Computed values

We ran r2SCAN on beta-Zn3(BO3)(PO4) and found that its mass density is 4.35 g/cm3, its energy above the convex hull of competing phases is 1 meV per atom and its cohesive energy per atom is 4.91 eV atom⁻¹. Measurements on Zn3(BO3)(PO4) (P-6) find a density of 4.33 g/cm³ (β, hexagonal, experimental).

When cubic Li2MgPb in Fm-3m, cubic is calculated with r2SCAN, the mean atomic volume is 19.4 A^3/atom. In experiments on it, the volume is 19.49 Å³/atom (diffraction).

We ran r2SCAN on the (001) facet of monoclinic BaLuPt2 in P21/m, monoclinic and found that its E_vac − EF is 2.28 eV.

When Ga3AlO6 in Cm is calculated with r2SCAN, the mass density is 5.41 g/cm3, the energy above the convex hull of competing phases is 7 meV per atom and the cohesive energy per atom is 5.27 eV atom⁻¹.

We ran an estimate of Eu²⁺'s light (r2SCAN+U ΔSCF and a learned potential's force constants) on orthorhombic CaMgSiS4 in Pnma, orthorhombic and found that its predicted Stokes shift ΔS for Eu²⁺ is 0.27 eV and its predicted full width at half maximum of Eu²⁺ emission at room temperature is 209 meV.

We ran r2SCAN on cubic NaBrO3 in P213, cubic and found that its minimum vertical gap Eg,dir of the model's initial r²SCAN bands is 5.19 eV.

When trigonal Na2Eu2Ir in P-3m1, trigonal is calculated with r2SCAN+rVV10, the calculated VBM–CBM gap is 0.00 eV.

We ran r2SCAN on KNa3O2 in C2/m and found that its calculated VBM–CBM gap is 1.47 eV.

When monoclinic PbOF in P2/c, monoclinic is calculated with optB86b-vdW, the mass density is 8.31 g/cm3 and the energy above the convex hull of competing phases is 73 meV per atom.

When silicon–germanium containing 45% germanium and 10^19.87 boron atoms/cm³, annealed at 625 °C following growth at 900 °C in a hydrogen ambient of 10^0 bar is calculated with HSE (25% exact exchange in Si, 33% in Ge) defect energies in mass action, the log₁₀ of the valence-band hole concentration in cm⁻³ is 19.87 and the supersaturation of the dopant is 0.505 eV.

We ran r2SCAN on La2O2Te in I4/mmm and found that its K0 is 72 GPa.

We ran r2SCAN+rVV10 on orthorhombic BaY2Se4 in Pnma, orthorhombic and found that its mass density is 5.21 g/cm3, its energy above the convex hull of competing phases is -74 meV per atom and its cohesive energy per atom is 5.43 eV atom⁻¹. Experimentally, it has a density of 5.23 g/cm³ (CaFe2O4 type, pycnometric).

We ran r2SCAN on tetragonal Th2InAs in P4/mmm, tetragonal and found that its mean atomic volume is 30.0 A^3/atom.

We ran VASP (RPBE) on the palladium (111) facet at a temperature of 180 °C and a strain of −2% and found that its d-band centre (εd) is -1.61 eV, its lowest exchange energy Eex with the second layer is 0.00 eV, its ΔE for CO adsorption is -1.62 eV and its coverage of CO is 0.27 ML.

When GaSb–AlSb alloy (40% AlSb) doped with Ge to 10^19.33 cm⁻³, grown at 700 °C, anion share 0 and a hydrogen partial pressure of 10^−3 bar, with a post-growth anneal at 350 °C is calculated with VASP (PBEsol with hybrid band edges) (remark: in holes, at the solubility limit), the log10 of the doping limit in cm⁻³ is 19.95.

We ran PBE on D03 LaMg3 and found that its mass density is 3.32 g/cm3, its energy above the convex hull of competing phases is -27 meV per atom, its cohesive energy per atom is 2.32 eV atom⁻¹ and its DOS at the Fermi level is 0.54 per eV per atom.

We ran r2SCAN on cubic Na3B7O12 in I-43d, cubic and found that its heat of formation is -2.54 eV atom⁻¹.

When triclinic Sr4MgRe2O12 in P-1, triclinic is calculated with r2SCAN, the mass density is 6.24 g/cm3, the energy above the convex hull of competing phases is 46 meV per atom and the cohesive energy per atom is 5.67 eV atom⁻¹.

When Ba2PdAg in Amm2 is calculated with r2SCAN, the mass density is 6.08 g/cm3, the energy above the convex hull of competing phases is 6 meV per atom, the cohesive energy per atom is 3.18 eV atom⁻¹ and the DOS at the Fermi level is 0.60 per eV per atom.

We ran r2SCAN on simmonsite (Na2LiAlF6) and found that its net magnetic moment μ is 0.00 Bohr magnetons per atom.

When the (011) surface of NpBi2 in P21/m is calculated with RPBE, the DFT (RPBE) adsorption energy for H* is 0.32 eV, the ΔE_CO* (RPBE) is -0.69 eV and the RPBE-calculated ΔE_ads(H) − ΔE_ads(CO) is 1.01 eV.

When the (001) facet of monoclinic PbGeS2 in P21, monoclinic is calculated with r2SCAN+rVV10, the surface energy per unit area is 0.29 J/m^2.

We ran r2SCAN+rVV10 on orthorhombic LiBC3 in Pmm2, orthorhombic and found that its mean atomic volume is 8.8 A^3/atom.

We ran r2SCAN on hexagonal BaLa2Cu6 in P6/mmm, hexagonal and found that its mean atomic volume is 22.0 A^3/atom.